K2PdBi2 (#63) by r2SCAN+rVV10 => average volume per atom 33 Å3/atom
rucklidgeite (PbBi2Te4) (R-3m) by vdW-DF-cx => average volume per atom 34 Å3/atom
La2InGa2 (Cmmm) by r2SCAN meta-GGA => average volume per atom 27 Å3/atom
BaGa2Se4 (P1) by HSE06 hybrid DFT => average volume per atom 30 Å3/atom
Ni5SnAs2 (#63) by r2SCAN meta-GGA => average volume per atom 13 Å3/atom
CuMg2AlSe4 (Pmn21) by r2SCAN+rVV10 => average volume per atom 24 Å3/atom
Mn3Al2B2 (#65) by revTPSS => average volume per atom 10 Å3/atom
KNbSe3 (#14) by r2SCAN+rVV10 => average volume per atom 28 Å3/atom
dicalcium cuprate (Ca2CuO3) (#71) by r2SCAN meta-GGA => average volume per atom 12 Å3/atom [observed: volume = 12.56 Å³/atom (diffraction)]
Ba3NbAs3O (#62) by r2SCAN meta-GGA => average volume per atom 32 Å3/atom
FeIr (#221) by r2SCAN meta-GGA => average volume per atom 13 Å3/atom
Co13Ir2 (#2) by r2SCAN meta-GGA => average volume per atom 11 Å3/atom
Dy4P3 (#166) by r2SCAN meta-GGA => average volume per atom 25 Å3/atom
ScZrTi2As2 (#107) by r2SCAN meta-GGA => average volume per atom 18 Å3/atom
Bi5Ir2O12 (C2/m) by r2SCAN meta-GGA => average volume per atom 14 Å3/atom
ScHf5 (P-62m) by r2SCAN meta-GGA => average volume per atom 23 Å3/atom
KCuZrS3 (Cmcm) by r2SCAN meta-GGA => average volume per atom 22 Å3/atom
BaBe3O4 (P-62c) by HSE06 hybrid DFT => average volume per atom 11 Å3/atom
Fe3Ni13 (#229) by r2SCAN meta-GGA => average volume per atom 11 Å3/atom
Pd7Se2 (P21/c) by r2SCAN+rVV10 => average volume per atom 16 Å3/atom [observed: volume = 15.46 Å³/atom (diffraction)]
Na3Ga3Te2O12 (Ia-3d) by r2SCAN meta-GGA => average volume per atom 12 Å3/atom
Ag2HgSnTe4 (#82) by r2SCANh => average volume per atom 34 Å3/atom
α-dilithium oxide by r2SCAN meta-GGA => average volume per atom 8 Å3/atom [observed: volume = 8.18 Å³/atom (diffraction)]
LaY2OsSi2 (Pnma) by r2SCAN meta-GGA => average volume per atom 24 Å3/atom
zinc-blende gallium monophosphide by HSEsol => average volume per atom 20 Å3/atom [observed: volume = 20.24 Å³/atom (diffraction)]
Pt9In2Pb (P4/mmm) by r2SCAN meta-GGA => average volume per atom 17 Å3/atom
Li3CaGa2 (#63) by r2SCAN meta-GGA => average volume per atom 20 Å3/atom
HoRh6Ge4 (#187) by r2SCAN meta-GGA => average volume per atom 15 Å3/atom
Rh7Ir2 (#164) by vdW-DF-cx => average volume per atom 14 Å3/atom
Mg6TiO8 (Fm-3m) by r2SCAN+rVV10 => average volume per atom 10 Å3/atom
KNaLaNbO5 (#129) by r2SCAN meta-GGA => average volume per atom 15 Å3/atom [observed: volume = 15.55 Å³/atom (diffraction)]
Sc3Au4Al7 (#12) by r2SCAN meta-GGA => average volume per atom 18 Å3/atom